SevenNet-l3i5 (machine-learned potential) predicts that Hf8SiC3 (R-3m) (remark: without LO-TO splitting) has a top zone-centre optical mode of 616 cm^-1. PET-MAD-S 1.6 (machine-learned potential) gives Pb2ZnSn3S6 (C2/m) (remark: without LO-TO splitting) a top zone-centre optical mode of 359 cm^-1. PET-OMat-S (machine-learned potential) predicts that Ga4AlP5 (I-4m2) (remark: without LO-TO splitting) has a top zone-centre optical mode of 449 cm^-1. MACE-MPA-0 (machine-learned potential) predicts that CuGeO3 (R3c) (remark: without LO-TO splitting) has a top zone-centre optical mode of 589 cm^-1. Measurements on CuGeO3 (orthorhombic, non-dimerized, Pmma) find a highest zone-centre phonon of 890.9 cm⁻¹ (single crystal, inelastic neutron scattering). SevenNet-0 (machine-learned potential) gives Hf4BC3 (Pm-3m) (remark: without LO-TO splitting) a top zone-centre optical mode of 643 cm^-1. PET-OMAD-S (machine-learned potential) predicts that ZrW2TiC4 (C2/m) (remark: without LO-TO splitting) has a top zone-centre optical mode of 741 cm^-1. SevenNet-0 (machine-learned potential) predicts that CrSi2 (Fddd) (remark: without LO-TO splitting) has a top zone-centre optical mode of 334 cm^-1. When CrSi2 (P6222) is measured, the highest zone-centre phonon is 456 cm⁻¹ (the highest Raman-active mode, at 295 K, by Raman spectroscopy, on a single crystal). MACE-MPA-0+D3(BJ) (machine-learned potential) gives NaLi2Rh3Te6 (R-3) (remark: without LO-TO splitting) a top zone-centre optical mode of 244 cm^-1. PET-MAD-S 1.6 (machine-learned potential) gives Cd3MgSSe3 (P3m1) (remark: without LO-TO splitting) a top zone-centre optical mode of 309 cm^-1. SevenNet-l3i5 (machine-learned potential) gives Fe3Pt2Pd3 (P-4m2) (remark: without LO-TO splitting) a top zone-centre optical mode of 213 cm^-1. r²SCAN+D3(BJ) predicts that C9H6FeO8 (P-1) (under 1.5 GPa) (remark: without LO-TO splitting) has a top zone-centre optical mode of 3211 cm^-1. GGA-PBEsol gives ordered Hf0.75Zr0.25O2 (I-42m) (+2% equibiaxial strain in (001)) (remark: without LO-TO splitting) a top zone-centre optical mode of 666 cm^-1.